First-principles data

According to DFT (PBEsol), CaMg2Bi2 (space group P-3m1) (-0.5% uniaxial strain along [1-100]) has an a-axis length of 4.719 Å, a c-axis lattice parameter of 7.601 Å, a density ρ of 5.721 g/cc, an avg. NN distance rNN of 2.981 Å, a minimum first-shell coordination distance d_min of Mg of 2.909 Å and a longest center-to-vertex distance in the Mg coordination polyhedron of 2.974 Å. Experimentally, unstrained CaMg2Bi2 (Al2CaSi2 type, P-3m1) has a density of 5.8 g/cm³ (direct density measurement). Experimentally, unstrained CaMg2Bi2 (CaAl2Si2 type, trigonal, P-3m1) has a = 4.733, c = 7.678 Å (300 K, neutron powder diffraction).